Computed values

Fe3O4 (ferrosoferric oxide) [Cmmm, orthorhombic] / r2SCAN / computed least direct gap: 0.09 eV
LiCu2TaSe4 [Pma2, orthorhombic] / PBE / computed least direct gap: 1.33 eV
Rb4BiAs3 [C2221] / HSE06 / computed least direct gap: 1.21 eV
In4SbAs3 [Pmn2_1, orthorhombic] / HSE06 / computed least direct gap: 0.38 eV
orthorhombic elemental iodine / HSE06 / computed least direct gap: 1.97 eV; vs experiment: band gap 1.3 eV
LiAlS2 (lithium aluminum disulfide) [Pmc2_1, orthorhombic] / HSE06 / computed least direct gap: 4.46 eV
MnPO4 (manganic phosphate) [C2/c, monoclinic] / r2SCAN+U / computed least direct gap: 1.40 eV
KCaBi [P4/nmm, tetragonal] / HSE06 / computed least direct gap: 1.56 eV
RbY2SbS5 [P2_1/m, monoclinic] / r2SCAN+rVV10 / computed least direct gap: 1.59 eV
KSi2O4Cl [R-3m, rhombohedral] / r2SCAN / computed least direct gap: 4.29 eV
Ba2PbHfO6 [Fm-3m, cubic] / HSE06 / computed least direct gap: 4.07 eV / density: 8.37 g/cm³ / energy above competing phases: 0 meV/atom
SnIBr (tin(II) bromide iodide) [Pnma, orthorhombic] / HSE06 / computed least direct gap: 2.98 eV
β-gallium(II) selenide [P6_3/mmc, hexagonal] / r2SCAN+rVV10 / computed least direct gap: 1.47 eV; vs experiment: smallest direct gap 1.97 eV (powder, diffuse reflectance)
ScVBO4 [Pnma, orthorhombic] / HSE06 / computed least direct gap: 3.51 eV / density: 4.11 g/cm³
BaLu2Te4 [C2/m, monoclinic] / r2SCAN+rVV10 / computed least direct gap: 1.34 eV
TlFeO2 [R3, rhombohedral] / r2SCAN+U / computed least direct gap: 2.53 eV